r²SCAN run on Co3Si4Zr2(110) [Cmce, No. 64], 9.6 Å thick film finished: density of states within about 0.2 eV of the Fermi energy = 0.651 states/eV per atom
PET-MAD-S 1.6 (machine-learned potential) run on Mg5P8 [C2/m, No. 12], calcium substitutional on magnesium (site 3 of 3), 1 of 10 replaced finished: ΔE_sub = -1.31 eV
GGA-PBEsol run on Ag2CaMg5 [Immm, No. 71] finished: V/N = 22.6 Å³ per atom
HISS run on cubic InN, fluorine substitutional on nitrogen, 1 of 16 replaced finished: calculated width of the largest electronic gap close to E_F = 0.834 eV, calculated HOMO-LUMO energy gap ΔE_HL = 0.256 eV; vs expt.: undoped InN (zincblende, F-43m): band gap = 0.61 eV (direct)
DD-RSH-CAM run on NaFeO2 [Pc] finished: calculated width of the largest electronic gap close to E_F = 5.404 eV, calculated HOMO-LUMO energy gap ΔE_HL = 5.404 eV, largest local spin magnetic moment μ_spin = 4.177 μB; vs expt.: NaFeO2 (β, Pna21): ordered moment = 4.2 μB (for Fe, 290 K)
TM run on Mg6IrZn [I4/mmm], Pt substituting for Ir, 11.1% Pt finished: density of states within about 0.4 eV of the Fermi energy = 0.317 states/eV per atom
rSCAN run on AgAlGaLiS4 [I-4, No. 82] finished: direction-averaged hole mass m_h (harmonic mean) = 1.525 m0, LiAgAl2S4–LiAgGa2S4 mixing energy (I-4 endmembers as reference) = 2.139 meV per atom
r²SCAN run on C3Mo2W4(010) [Cm, No. 8], 13.5 Å thick film finished: surface energy γ = 3.21 J/m²
GGA-PBEsol run on Al7As3P4 [R3, No. 146] finished: average ε_∞ = 8.845, n_∞ (orientational average) = 2.974
mBEEF run on AlHSiSr, (11-20)-oriented slab, with a thickness of about 8 Å finished: IP = 4.33 eV
HSE run on GaAl3P2Sb2 [Cm], Se substituting for P (next to 2 Al and 2 Ga), 1 in 12 (remark: doubtful: it includes the strain energy of another functional's geometry) finished: ΔE_sub = 0.57 eV
r²SCAN run on F6HHgLi2 [C2/m, No. 12], neutral vacancy on the fluorine sublattice (next to 1 Hg and 2 Li), 30-atom supercell, elemental reference states finished: E_f = 1.09 eV
LDA run on SrMg5 [P4/mmm] finished: density of states within about 0.4 eV of the Fermi energy = 0.515 states/eV per atom
GGA-PBEsol run on Ca3N3Nb [Cmcm, No. 63], neutral vacancy on the calcium sublattice (4-fold site), calculated in a cell of 28 atoms (remark: doubtful: the moment doesn't fit the electron count, so bands are partly filled on this k-mesh) finished: calculated width of the largest electronic gap close to E_F = 0.220 eV, calculated HOMO-LUMO energy gap ΔE_HL = 0.000 eV
SevenNet-0 (machine-learned potential) run on AuCoCu4Sn6 [C2/m, No. 12] finished: Voigt–Reuss–Hill shear modulus = 20.91 GPa, aggregate Young's modulus Y (VRH) = 57.94 GPa, Hill-averaged Poisson ratio = 0.385, polycrystalline longitudinal elastic wave velocity v_l = 3.614 km s⁻¹, transverse wave speed c_T in a polycrystalline solid = 1.561 km s⁻¹, elastic Debye temperature θ_D = 194.4 K
GGA-PBEsol run on Pt5Ni, (010) film, about 12 Å thick, with Ir for the outermost Pt finished: density of states within about 0.2 eV of the Fermi energy = 1.573 states/eV per atom
BEEF-vdW run on Ag4Pt4Sc3Y [Cm, No. 8] (remark: doubtful: it includes the strain energy of another functional's geometry) finished: YPtAg–ScPtAg mixing energy (Cmcm endmembers as reference) = 11.57 meV per atom
r²SCAN run on Fe11Si(010) [Cmmm, No. 65], 5.9 Å thick film finished: surface energy γ = 2.69 J/m²
r²SCAN run on AlMoSb(100) [I4mm, No. 107], 8.6 Å thick film finished: workfunction = 4.41 eV
r²SCAN run on GaNiV(110) [I4mm, No. 107], 15.1 Å thick film finished: average nearest-neighbor distance ⟨d_NN⟩ = 2.449 Å, film thickness (nucleus to nucleus) = 13.71 Å, smallest interatomic separation = 2.342 Å
r2SCAN+rVV10 run on MoSe5Te3W3 [P1, No. 1] finished: unit cell dimension a = 3.387 Å, b = 5.853 Å, lattice constant c = 14.11 Å
PET-OMat-S (machine-learned potential) run on Co2C [Pnnm] finished: V/N = 9.1 Å³ per atom; vs expt.: volume = 9.38 Å³/atom (diffraction)
HISS run on KH2NiPO5 [Pmn21] finished: calculated energy band gap = 6.45 eV
r²SCAN run on Mg2ScCu [P4mm] finished: density of states within about 0.4 eV of the Fermi energy = 0.541 states/eV per atom
r²SCAN run on Al3Ir2La(110) [Cmcm, No. 63], 6.2 Å thick film finished: surface energy γ = 1.62 J/m²
HSE06+D3(BJ) run on SbSeCl [R-3m], Sn substituting for Sb, 1 in 8 finished: calculated HOMO-LUMO energy gap ΔE_HL = 0.000 eV
HLE16 run on fluorite-type MgF2 [Fm-3m] finished: CBM effective mass = 0.63 m0
GGA-PBEsol run on HgMg3SeTe3 [R3m, No. 160] finished: B_0 = 38 GPa
r2SCAN+SOC run on Y3MoC3 [Cmcm], neutral Y vacancy (site 1 of 2), 28-atom cell finished: density of states within about 0.4 eV of the Fermi energy = 0.246 states/eV per atom
HSE run on AcNa2S4Y [P2/m, No. 10] finished: calculated width of the largest electronic gap close to E_F = 3.415 eV, calculated HOMO-LUMO energy gap ΔE_HL = 3.415 eV
HSE run on CaNO2Ta [I4/mcm, No. 140] finished: calculated energy band gap = 2.26 eV; vs expt.: CaNO2Ta (Pnma): optical gap = 2.4 eV (powder, diffuse reflectance onset)
HSE run on CaNiSi2(11-20) [P63/mmc, No. 194], 9.6 Å thick film finished: workfunction = 4.02 eV